Computed values

r²SCAN run on orthorhombic FeOF (iron oxyfluoride) (space group Pmn2₁), -1.2% biaxial strain in the (001) plane finished: largest atomic spin magnetic moment = 3.979 μ_B, E_strain = 1.988 meV per atom, avg. in-plane stress (+ = tension) = -2.296 GPa [expt.: unstrained FeOF (P42/mnm): ordered moment = 4.8 μB (for Fe, 4.2 K)]
GGA-PBE run on tetragonal EuGa₄ (space group I4/mmm), +1.5% biaxial strain in the (001) plane finished: largest atomic spin magnetic moment = 6.565 μ_B, E_strain = 2.129 meV per atom, avg. in-plane stress (+ = tension) = 1.096 GPa
HSEsol run on trigonal CrHf₄NbN₆ (space group P3̄m1), +2.4% uniaxial strain along [0001], other dimensions held finished: largest atomic spin magnetic moment = 2.457 μ_B
PBE+U run on monoclinic RbK₂MnO₃ (space group C2/m) finished: largest atomic spin magnetic moment = 3.750 μ_B
PBE+U run on monoclinic Ca₂VOF₆ (space group Cc) finished: largest atomic spin magnetic moment = 1.040 μ_B
r²SCAN run on monoclinic Li₆TiV₂F₁₈ (space group C2) finished: largest atomic spin magnetic moment = 0.970 μ_B
HSE run on rhombohedral CrVO₃ (space group R3c) finished: largest atomic spin magnetic moment = 2.344 μ_B
HSE run on NiZnO2 (space group P1) finished: largest atomic spin magnetic moment = 1.671 μ_B
DFT-LDA run on orthorhombic Cs₂MnSe₂ (space group Ibam) finished: largest atomic spin magnetic moment = 4.226 μ_B
GGA-PBEsol run on tetragonal BaMnPSb (space group I4/mmm) finished: largest atomic spin magnetic moment = 3.160 μ_B
GGA-PBE run on orthorhombic VRuSi (space group Ima2) finished: largest atomic spin magnetic moment = 1.060 μ_B
TPSS run on orthorhombic VNbO₄ (space group Imm2) finished: largest atomic spin magnetic moment = 1.611 μ_B
GGA-PBE run on NbTi3O8 (space group C2/m), +2.4% biaxial strain in the (001) plane, other dimensions held finished: largest atomic spin magnetic moment = 0.225 μ_B, E_strain = 17.20 meV per atom, avg. in-plane stress (+ = tension) = 10.53 GPa
GGA-PBEsol run on orthorhombic CrFeAs₂ (space group Pmc2₁) finished: largest atomic spin magnetic moment = 1.233 μ_B
r²SCAN run on CoCr3O7 (space group R-3) finished: largest atomic spin magnetic moment = 2.810 μ_B
rev-vdW-DF2 run on H2MnO2 (space group C2/m), +2% uniaxial strain along [100], other dimensions held finished: largest atomic spin magnetic moment = 4.472 μ_B, E_strain = 0.794 meV per atom, tension-positive uniaxial stress = 2.239 GPa [expt.: unstrained H2MnO2 (P-3m1): ordered moment = 4.95 μB (for Mn, at a low temperature)]
GGA-PBE run on orthorhombic CaVPd (space group Pbcm) finished: largest atomic spin magnetic moment = 1.650 μ_B
PBE+U run on orthorhombic AgFeF₄ (space group Cmmm), -1.5% uniaxial strain along [100], other dimensions held finished: largest atomic spin magnetic moment = 4.273 μ_B, E_strain = 1.340 meV per atom, tension-positive uniaxial stress = -2.060 GPa
mBJ run on orthorhombic MgMn₂Se₃ (space group Cmcm) finished: largest atomic spin magnetic moment = 4.285 μ_B
AM05 run on orthorhombic BeCo₂O₃ (space group Imm2), -3% biaxial strain in the (001) plane finished: largest atomic spin magnetic moment = 2.126 μ_B
PBE+D3(BJ) run on Mo3ReS8 (space group P-6m2), -1% biaxial strain in the (0001) plane (remark: doubtful) finished: largest atomic spin magnetic moment = 0.000 μ_B
PBE+U run on CsK2Co2F9 (space group P63/mmc) finished: largest atomic spin magnetic moment = 3.230 μ_B
GGA-PBEsol run on cubic Mg₃MnO₄ (space group Pm3̄m) finished: largest atomic spin magnetic moment = 4.245 μ_B
GGA-PBEsol run on CoBrCl, two-dimensional crystal finished: largest atomic spin magnetic moment = 2.428 μ_B